DFT results

tetragonal MnNi3Al2 [P4/mmm], ε_[100] = -1.5%, uniaxial / PET-OMat-S (machine-learned potential) / volume 12 Å³ per atom
trigonal Sn3Si5C4Ge4 [P3m1], pressure: 5 GPa / PET-OMAD-S (machine-learned potential) / volume 17 Å³ per atom
SnGeSe4 [C2] / PBE+D3(BJ) / energy relative to the C2/m order 0.874 meV/atom
cubic CaTiO3 [Pm-3m], fixed CaZrO3 cell / GLLB-SC / calculated band gap 3.4 eV [observed: unstrained CaTiO3 (perovskite, Pnma): band gap = 3.56 eV]
Ge, pressure: 1.5 GPa / Tersoff (force field) / shear modulus (Hill average) 59.30 GPa / Young's modulus (Hill average) 143.4 GPa / elastic constant C11 145.9 GPa / elastic constant C12 50.46 GPa / elastic constant C44 68.58 GPa / Poisson's ratio (Hill average) 0.209 [observed: Ge (Fd-3m): C44 = 67.1 GPa (at room temperature, by ultrasonic waves, on a single crystal); Ge (Fd-3m) at ambient pressure: shear modulus = 53.82 GPa (298 K, quasi-isotropic), Young's modulus = 138 GPa, C11 = 128.9 GPa (single crystal, 298 K), Poisson's ratio = 0.279; Ge (cubic, Fd-3m) at ambient pressure: C12 = 48 GPa (single crystal, 298 K)]
rock-salt NaF / optB88-vdW / calculated band gap 6.3 eV [observed: band gap = 12.0 eV (rock-salt, approximate)]
hexagonal AgIO3 [P6_3] / PBE / volume 18 Å³ per atom [observed: AgIO3 (Pca21): volume = 15.94 Å³/atom (diffraction)]
MoSSe, two-dimensional crystal / PBE / lattice constant a 3.250 Å / mean distance to the nearest neighbour 2.459 Å / height between the outermost atoms 3.233 Å
orthorhombic BaPbRu2O6 [Imm2] / LAK / net magnetic moment 0.4 μB per atom
ZrMo3N4 [Cmmm] / PET-OMat-S (machine-learned potential) / shear modulus (Hill average) 68.22 GPa / Young's modulus (Hill average) 189.8 GPa / Poisson's ratio (Hill average) 0.391 / longitudinal speed of sound in a polycrystal 6.671 km/s / transverse speed of sound in a polycrystal 2.824 km/s / elastic Debye temperature 433.3 K
hexagonal Ni2Ge [P6_3/mmc], pressure: 10 GPa / PBE / density of states within about 0.2 eV of the Fermi level 0.591 states/eV per atom
orthorhombic AuHgPb8 [C222], biaxially strained by -1.5% in the (010) plane / vdW-DF-cx (remark: doubtful) / density of states at the Fermi level 0.386 states/eV per atom
Ga4PAs2Sb [P1], P1 order with 80% unlike pairs / PET-OMat-S (machine-learned potential) / energy relative to the Cm order -2.260 meV/atom
TaNbW2 [P2/m] / revPBE / density of states within about 0.2 eV of the Fermi level 0.686 states/eV per atom
NiAs-type TiS, ε_[11-20] = +1.5%, uniaxial / PBE / density of states within about 0.2 eV of the Fermi level 0.614 states/eV per atom / energy relative to the unstrained cell 1.423 meV/atom / uniaxial stress, positive in tension 2.142 GPa
monoclinic YLuTaNbO8 [P2] / MACE-MPA-0 (machine-learned potential) (remark: without LO-TO splitting) / highest zone-center phonon frequency 773 cm⁻¹